Compound, Symmetry, System, Theory, Remark, Result, lab value
Ti3GeC2, P63/mmc, -, r2SCAN+rVV10, -, cohesive energy (Ec) 6.69 eV/atom, -
InSb2Se4Br, C2/m, -, r2SCAN+rVV10, -, theoretical bandgap 1.27 eV, band gap 1.35 eV (UV-vis diffuse reflectance)
Cs2SnI6 double perovskite, -, geometry: r2SCAN-rVV10, r2SCAN0, -, theoretical bandgap 1.58 eV, -
AgCd2GaS4, Pmn21, -, revTPSS, -, formation enthalpy -0.51 eV/atom, -
pyrite-type MnTe2, Pa-3, -, optB88-vdW, -, Mn spin magnetic moment ms 3.28 μ_B, "ordered moment 4.28 μB (for Mn, 4 K, neutron diffraction)"
rock-salt NaBr, Fm-3m, -, MS2, -, c33 48.1 GPa; c44 11.2 GPa; c66 11.2 GPa, "C44 9.7 GPa (rock-salt, single crystal, 293 K)"
ceria (CeO2), Fm-3m, -, PBEsol, -, K0 192 GPa, "bulk modulus 220 GPa (powder, high-pressure synchrotron X-ray diffraction)"
ScAlO3 perovskite, Pnma, -, r²SCAN, -, average volume per atom 9.3 Å³/atom, volume 9.30 Å³/atom (diffraction)
hexagonal close-packed Zn, -, -, r²SCAN, -, length of lattice vector a 2.602 Å; unit-cell edge length c 4.954 Å, "a = 2.665, c = 4.947 Å (hcp, 298 K)"
niningerite (MgS), -, -, PBE, -, length of lattice vector a 5.232 Å, "a = 5.2 Å (cubic, 298 K)"
NaLuS2, R-3m, -, r²SCAN, -, length of lattice vector a 3.886 Å; unit-cell edge length c 19.825 Å, "a = 3.887, c = 19.706 Å (293 K, diffraction)"
Tl6SI4, P4/mnc, -, OFR2, -, length of lattice vector a 9.110 Å; unit-cell edge length c 9.612 Å, "a = 9.176, c = 9.588 Å (293 K, diffraction)"
HgCr2S4, Fd-3m, -, revPBE+D3, D3 may have made this false, average volume per atom 18.9 Å³/atom, -
half-Heusler TiNiSb, -, -, r2SCAN+D3, in its own antiferromagnetic order, net magnetic moment μ 0.00 Bohr magnetons per atom, -
NaSc(SeO3)2, Pnma, geometry optimized with r2SCAN, DD-r2SCANH with spin-orbit coupling, -, theoretical bandgap 6.84 eV, "optical gap 5.5 eV (298 K, UV-vis diffuse reflectance)"
cubanite (CuFe2S3), Pnma, -, B3LYP, -, formation enthalpy -0.70 eV/atom, -
orthorhombic PdSe2, -, geometry optimized with r2SCAN, G₀W₀@r2SCAN, -, theoretical bandgap 0.88 eV, "band gap 0.5 eV (layered pentagonal, optical transmission and reflection)"
rock-salt YN, Fm-3m, -, r²SCAN, -, cohesive energy (Ec) 6.41 eV/atom, cohesive energy 1197 kJ/mol (heats of formation)
tetradymite-type Sb2Te2Se, -, -, B3LYP, it relaxed far from the starting structure, average volume per atom 50.6 Å³/atom, "volume 30.32 Å³/atom (302 K, diffraction)"
Th3P4-type La3Se4, -, -, revTPSS, -, longitudinal wave velocity vl 4.12 km/s; shear-wave speed 2.17 km/s; characteristic Debye temperature Θ 243 K, Debye temperature 195 K (calorimetric)
Ag7PbP3S12, P21/c, -, PBE, it relaxed far from the starting structure, theoretical min. direct gap 1.64 eV, -
ferroelectric NaNO2, -, -, r²SCAN, -, shear modulus (isotropic average) 12.8 GPa; aggregate Young's modulus 33.8 GPa; isotropic transverse contraction ratio 0.317; c11 37.7 GPa; c12 25.1 GPa; c13 11.2 GPa, -
L21 Ni2TiGa, -, -, r2SCAN+D3, -, average volume per atom 12.2 Å³/atom, volume 12.71 Å³/atom (diffraction)
RhGa3, P42/mnm, -, PBE, -, formation enthalpy -0.42 eV/atom, "formation enthalpy -179.6 kJ/mol (powder, high-temperature direct synthesis calorimetry)"